Computed values

Crystal  Symmetry  Method  Mean atomic volume [Å³ per atom]  experimental value
SbH2Cl6  C2/c  r2SCAN+rVV10  23.7  -
C22H24Cd2N6O14  P-1  r2SCAN+rVV10  9.4  -
CaHfBi2  R3m  r2SCAN+rVV10  29.8  -
niobium oxynitride  C2/m  r²SCAN  13.4  NbON (P21/c): volume = 10.65 Å³/atom (diffraction)
HgZnSn2Sb4  I-4  r2SCAN+rVV10  32.6  -
CaCu2Si  P63/mmc  r²SCAN  17.7  -
Cs8Au3Br4F  R-3m  r2SCAN+rVV10  43.6  -
CeSmO2Cl2  P4mm  r2SCAN+U  18.5  -